GW (G₀W₀@PBEsol) gives PbClBr [Pnma] a theoretical VBM–CBM gap of 4.33 eV.
DFT (LDA) predicts that the (100) surface of ZrTaN3 [Pnma] (8.6 Å film) has a theoretical VBM–CBM gap of 0.70 eV.
MS-B86bl predicts that Sc2Pd8Te [P4/mmm] has a D(E) averaged from about 0.4 eV below to about 0.4 eV above E_F of 0.299 states/eV per atom.
DFT (PBEsol) predicts that the N_{C} defect (site 2 of 2) in beta-Nb2C (substituted fraction x = 1/9) has a D(E) averaged from about 0.4 eV below to about 0.4 eV above E_F of 0.452 states/eV per atom.
DFT (r2SCAN) gives Nb6FeRh [Pm-3] an a-axis lattice constant of 5.104 Å.
DFT (r2SCAN) predicts that the V_{Mo}^0 defect (8-fold site) in TiMo [Pmmn] (Ti-rich case, periodic cell with 32 atoms) has an E_f of 2.47 eV.
Measurements on bulk In2O3 (bixbyite, Ia-3) find a band gap of 2.9 eV (direct). DFT (PBEsol) predicts that the (11-20) surface plane of In2O3 [R-3] (8.3 Å thick film) has a theoretical VBM–CBM gap of 1.02 eV.
hybrid DFT (HSE06) predicts that the (001) surface plane of NaMoF6 [Fm-3m] (4.2 Å thick film) has a net magnetization of 0.12 Bohr magnetons per atom.
HISS predicts that the (100) surface of Sn4PSe3 [I4/mmm] (8.7 Å film) has a theoretical VBM–CBM gap of 0.00 eV.
DFT (r2SCAN) gives Pt3PdCoNiSi6 [Pm] a formation enthalpy of -0.49 eV/atom.
DFT (PBEsol) gives the (001) surface of Zr2NbCN2 [I4/mmm] (13.7 Å film) a D(E) averaged from about 0.2 eV below to about 0.2 eV above E_F of 0.295 states/eV per atom.
PBEsol+DMFT gives Mn2IrCo2NiGa2 [P-4m2] a largest persistent d-electron local moment in the paramagnet of 3.438 Bohr magnetons and a largest instantaneous d-shell moment m_inst of 3.620 Bohr magnetons.
DFT (LDA) predicts that the (001) surface plane of HfCoSi [Pnma] (14.0 Å thick film) has an E_vac − E_F of 3.91 eV.
hybrid DFT (HSE06) gives the (101) surface plane of CsSrBi [P4/nmm] (9.6 Å thick film) a theoretical VBM–CBM gap of 1.19 eV.
DFT (PBEsol) predicts that the (100) surface plane of Ba2MgF6 [I4/mmm] (8.0 Å thick film) has a VBM depth below vacuum of 7.28 eV.
HSE12s predicts that the (110) surface plane of Mg4La5Al [P4/mmm] (10.9 Å thick film) has a D(E) averaged from about 0.2 eV below to about 0.2 eV above E_F of 0.816 states/eV per atom.
MACE-MPA-0 (machine-learned potential) gives Hf5In2 [C2/m] (remark: without LO-TO splitting) a highest optical phonon frequency at Γ of 131 cm⁻¹.
hybrid DFT (HSE06) gives MgCu2SiSe4 [Pmn21] a theoretical maximum gap around the Fermi energy of 2.113 eV and a theoretical E_LUMO − E_HOMO of 2.113 eV.
Experimentally, SnO2 (Pbcn) has a band gap of 3.74 eV (film, optical transmission). r2SCAN-L gives the Ir_{Sn} defect in α-PbO2-type SnO2 [Pbcn] (substituted fraction x = 1/8) a theoretical maximum gap around the Fermi energy of 0.798 eV and a theoretical E_LUMO − E_HOMO of 0.527 eV.
rSCAN gives a free-standing 2D crystal of VTeI [P21/m] (layer count 1) a highest spin magnetic moment among all atomic sites of 2.121 Bohr magnetons.
OFR2 gives AgBC4N4 [P-43m] a theoretical maximum gap around the Fermi energy of 4.369 eV and a theoretical E_LUMO − E_HOMO of 4.369 eV.
PET-OMAD-S (machine-learned potential) predicts that the H_{i}^0 defect in In7P3As4 [Imm2] (relative to the pure elements, supercell of 28 atoms) has an E_f of 0.80 eV.
MACE-MPA-0 (machine-learned potential) predicts that AgGa2AsSe2 [I-4m2] has a formation enthalpy of -0.40 eV/atom.
HISS gives the Co_{Pd} defect (next to 12 Pd) in CaPd7 [Fm-3m] (substituted fraction x = 1/28) (remark: doubtful) a degree of spin polarisation around E_F of -48.56 % and a net magnetic moment of the simulation cell (spin only) of 8.869 Bohr magnetons.
GW (G₀W₀@r2SCAN) gives the Ru_{Fe} defect in Sr2FeO3F [I4mm] (substituted fraction x = 1/4) a theoretical maximum gap around the Fermi energy of 1.785 eV and a theoretical E_LUMO − E_HOMO of 1.785 eV.
HISS predicts that the Al_{Ge}^0 defect in Ni4AlGe [Pmc21] (24 atoms/cell) has a D(E) averaged from about 0.4 eV below to about 0.4 eV above E_F of 0.299 states/eV per atom.
HISS predicts that C substituting for N (3-fold site) in FeN4 [P-1] (1 in 28) has a net magnetic moment of the simulation cell (spin only) of 1 Bohr magnetons and a highest spin magnetic moment among all atomic sites of 1.028 Bohr magnetons.
hybrid DFT (HSE06) predicts that the Hg_{Ga} defect (5-fold site) in Y3Au7Ga4 [P-1] (substituted fraction x = 1/8) has a D(E) averaged from about 0.4 eV below to about 0.4 eV above E_F of 0.393 states/eV per atom.
r2SCAN+D3(BJ) predicts that a free-standing 2D crystal of WSTe [R3m] (layer count 1) (remark: doubtful) has an E_vac − E_CBM of 4.54 eV.
hybrid DFT (HSE06) gives Fr3HBrF [C2/m] a formation enthalpy of -1.47 eV/atom.
OFR2 predicts that Y2Rh2Zn [Immm] has a D(E) averaged from about 0.2 eV below to about 0.2 eV above E_F of 0.514 states/eV per atom.
HSEsol predicts that the (100) surface plane of RhAl8 [I4/mmm] (8.4 Å thick film) has a D(E) averaged from about 0.2 eV below to about 0.2 eV above E_F of 0.319 states/eV per atom.